{"formula": "FeCo2Pt5Ni2", "sg": "P2/m", "xc": "LDA", "remark": "doubtful: it includes the strain energy of another functional's geometry", "energy of formation [eV per atom]": -0.08}
{"formula": "Ti2WMoCo8", "sg": "P3m1", "case": "+3.6% shear strain between [0001] and [1-100]", "xc": "r2SCAN", "remark": "doubtful", "calculated band gap [eV]": 0.00}
{"formula": "NaAl2S3I", "sg": "Cm", "xc": "r2SCAN", "remark": "doubtful", "hole mass (harmonic mean over directions) [m_e]": 0.767}
{"formula": "UCuP2", "sg": "I4/mmm", "xc": "PBEsol", "net moment [μB per atom]": 0.40, "experiment": "saturation moment per atom 0.245 μB (single crystal, magnetisation)"}
{"formula": "VNb6Au", "sg": "Amm2", "xc": "PET-MAD-S 1.6 (machine-learned potential)", "lowest optical phonon at the zone centre (negative if imaginary) [cm⁻¹]": 89.06}
{"formula": "monoclinic AlAs7Ga2In4", "sg": "C2, no. 5", "case": "biaxially strained by -0.8% in the (001) plane", "xc": "HSE06", "longest distance from In to its first shell of neighbours [Å]": 2.628, "strain normal to the (001) plane [%]": 0.695}
{"formula": "orthorhombic Al6Eu2MgZn", "sg": "C222, no. 21", "case": "under biaxial strain of +3% in the (100) plane, other dimensions fixed", "xc": "HSE06", "spin polarisation near the Fermi level [%]": -1.34, "largest spin moment on one atom [μB]": 6.994, "energy relative to the unstrained cell [meV/atom]": 16.63, "mean in-plane stress, positive in tension [GPa]": 3.767}
{"formula": "monoclinic AlNa2NiO4", "sg": "P2/m, no. 10", "xc": "PBEsol", "remark": "not the ground state", "net moment [μB per atom]": 0.00}
{"formula": "stannite Cu2S4SiZn", "sg": "I-42m, no. 121", "case": "biaxially strained by -0.8% in the (110) plane", "xc": "r2SCAN", "strain normal to the (110) plane [%]": 0.647}
{"formula": "rhombohedral AlO6ScY2", "sg": "R-3, no. 148", "case": "-0.8% [0001] uniaxial strain", "xc": "SevenNet-l3i5 (machine-learned potential)", "remark": "without LO-TO splitting", "top optical phonon [cm⁻¹]": 692}
{"formula": "tetragonal Ba5Ca2Sr3Zn2", "sg": "I4mm, no. 107", "case": "ordered I4mm structure with 53% unlike-atom pairs", "xc": "PBEsol", "transverse speed of sound in a polycrystal [km/s]": 1.574, "elastic Debye temperature [K]": 146.8}
{"formula": "beta-Mn-type Al2CMo3", "case": "-0.8% [111] uniaxial strain", "xc": "PBEsol", "calculated band gap [eV]": 0.00, "experiment": "unstrained Al2CMo3 (β-Mn type, P4332): band gap 0 eV (a metal, no gap)"}
{"formula": "MgHgSeTe", "sg": "Pmm2", "xc": "PET-OMat-S (machine-learned potential)", "energy of formation [eV per atom]": -0.60}
{"formula": "monoclinic Pb5S3SnTe3", "sg": "Cm, no. 8", "xc": "N12", "remark": "doubtful: it includes the strain energy of another functional's geometry", "energy of formation [eV per atom]": -0.31}
{"formula": "orthorhombic Cu2Ta", "sg": "Cmcm, no. 63", "xc": "PBEsol", "energy of formation [eV per atom]": 0.13}
{"formula": "Ag2TlNbO4", "sg": "I-42m", "case": "on the lattice of Na2TlNbO4", "xc": "HSE06", "mean distance to the nearest neighbour [Å]": 2.094, "mean distance from the Ag site to its 4 nearest neighbours [Å]": 2.335}
{"formula": "monoclinic C2Mo3N2Ti5", "sg": "C2, no. 5", "case": "under +2.25% shear between [100] and [010]", "xc": "PET-MAD-S 1.6 (machine-learned potential)", "energy relative to the unstrained cell [meV/atom]": 2.033, "shear stress [GPa]": 2.324}
{"formula": "FeCoPt", "sg": "P63/mmc", "case": "at 3 GPa", "xc": "LDA", "volume [Å³ per atom]": 11.9}
{"formula": "InB3NP3", "sg": "Pm", "case": "at 12 GPa", "xc": "r2SCAN", "volume [Å³ per atom]": 11.6}
{"formula": "orthorhombic Ba2Hf3O9Sr", "sg": "Cmmm, no. 65", "xc": "SevenNet-l3i5 (machine-learned potential)", "volume [Å³ per atom]": 14.6}
{"formula": "ZrTiO4", "sg": "P-421m", "case": "+2% uniaxial strain along [001]", "xc": "PET-OMat-S (machine-learned potential)", "volume [Å³ per atom]": 11.9}
{"formula": "orthorhombic Al3In5PSb7", "sg": "Pmm2, no. 25", "case": "at the lattice parameters of Ga5Al3PSb7", "xc": "HSE06", "calculated band gap [eV]": 0.93}
{"formula": "In3AlP2Sb2", "sg": "P3m1", "xc": "PET-OMAD-S (machine-learned potential)", "elastic constant C44 [GPa]": 18.84, "Poisson's ratio (Hill average)": 0.326, "Vickers hardness (empirical estimate) [GPa]": 3.128, "longitudinal speed of sound in a polycrystal [km/s]": 4.018, "transverse speed of sound in a polycrystal [km/s]": 2.042, "elastic Debye temperature [K]": 223.6}
{"formula": "triclinic AsB5P2Sb2", "sg": "P1, no. 1", "case": "ordered P1 structure with 56% unlike-atom pairs", "xc": "PBEsol", "volume [Å³ per atom]": 14.2}
{"formula": "Sc2AsS", "sg": "R-3m", "xc": "PBEsol", "volume [Å³ per atom]": 18.4}
{"formula": "trigonal Cu4Pt3Ta3", "sg": "P3m1, no. 156", "xc": "r2SCAN", "volume [Å³ per atom]": 15.0}
{"formula": "Lu2NiAl4Si2", "sg": "I4/mmm", "xc": "WC", "remark": "doubtful: it includes the strain energy of another functional's geometry", "energy of formation [eV per atom]": -0.60}
{"formula": "tetragonal AsPd5Pt", "sg": "P4/mmm, no. 123", "xc": "PBEsol", "volume [Å³ per atom]": 15.3}
{"formula": "cubic CoIr3", "sg": "Pm-3m, no. 221", "xc": "OFR2", "density of states within about 0.2 eV of the Fermi level [states/eV per atom]": 1.399, "mean Fermi velocity [10⁵ m/s]": 4.069}
{"formula": "monoclinic GaI2", "sg": "Cm, no. 8", "xc": "LDA", "remark": "doubtful", "hole mass (harmonic mean over directions) [m_e]": 1.192}
{"formula": "triclinic GaLi7", "sg": "P-1, no. 2", "xc": "PBEsol", "energy of formation [eV per atom]": -0.11}
{"formula": "monoclinic Ag2Cd2Pt", "sg": "Cm, no. 8", "xc": "PET-OMAD-S (machine-learned potential)", "energy of formation [eV per atom]": -0.14}